[r²SCAN+U] K2NiO2 (I4/mmm): E_f = -1.29 eV per atom
[DFT (r2SCAN)] Fe4Pd5 (I4/mmm): E_f = -0.09 eV per atom
[r²SCAN+rVV10] Pb4HfSn3O12 (R3): E_f = -1.92 eV per atom
[hybrid DFT (HSE06)] CdGaAsTe (R3m): E_f = -0.39 eV per atom
[optB86b-vdW] Ti2PTe2 (R-3m): E_f = -0.95 eV per atom
[hybrid DFT (HSE06)] Ca2V2O7 (P-1): E_f = -2.86 eV per atom [measured: formation enthalpy = -3083.4 kJ/mol (298 K)]
[r²SCAN+rVV10] MoFeSi (F-43m): E_f = -0.22 eV per atom
[r²SCAN+rVV10] AgZnInF6 (R3): E_f = -2.37 eV per atom
[DFT (r2SCAN)] CsScP2Se6 (P312): E_f = -0.90 eV per atom
[DFT (r2SCAN)] Ta4Nb2C5 (R-3m): E_f = -0.68 eV per atom
[DFT (r2SCAN)] OsGaAl2 (P42/mnm): E_f = -0.43 eV per atom
[DFT (r2SCAN)] Cs8Ta6O19 (I4/m): E_f = -2.77 eV per atom
[DFT (r2SCAN)] Nb2SiC (P6_3/mmc): E_f = -0.61 eV per atom
[DFT (r2SCAN)] Cu6Zn6Al (I4/mmm): E_f = -0.12 eV per atom
[DFT-PBEsol] CsZnScS3 (Cmcm): E_f = -1.49 eV per atom
[DFT (r2SCAN)] strontium hafnium sulfide (R-3): E_f = -2.05 eV per atom
[DFT (r2SCAN)] TiAlSi (Cmcm): E_f = -0.50 eV per atom
[DFT (r2SCAN)] CdBe3Se4 (P-43m): E_f = -0.81 eV per atom
[DFT (r2SCAN)] ScCuAl4 (I4/mmm): E_f = -0.38 eV per atom
[hybrid DFT (HSE06)] Sr2Pb (Pnma): E_f = -0.65 eV per atom
[DFT (r2SCAN)] ScCu7As (P4/nmm): E_f = -0.28 eV per atom
[DFT (r2SCAN)] LiHf3N4 (I4/mmm): E_f = -1.81 eV per atom
[r²SCAN+rVV10] NaInSeS (P3m1): E_f = -1.04 eV per atom
[DFT (r2SCAN)] Li5AsO5 (C2/m): E_f = -1.96 eV per atom
[r²SCAN+rVV10] PtSiS (Pmn2_1): E_f = -0.79 eV per atom
[hybrid DFT (HSE06)] gallium nitride (P3m1): E_f = -0.23 eV per atom [measured: GaN (P63mc): formation enthalpy = -160 kJ/mol (298 K, thermochemical tables)]
[HSE06+D3] BaHgCdSb2 (Pnma): E_f = -0.59 eV per atom
[r²SCAN+U] lithium niobate-type magnesium titanate: E_f = -3.23 eV per atom [measured: MgTiO3 (R-3): formation enthalpy = -1570 kJ/mol (298 K, Kubaschewski's thermochemical tables)]
[DFT (r2SCAN)] TlPb6BiNiSi6O21 (R-3): E_f = -2.15 eV per atom
[DFT-PBEsol] HfB4 (P4/mbm): E_f = -0.29 eV per atom
[DFT (r2SCAN)] Hf2CN (I4_1/amd): E_f = -1.59 eV per atom
[r²SCAN+U] BaSrV2O6 (Cmc2_1): E_f = -2.88 eV per atom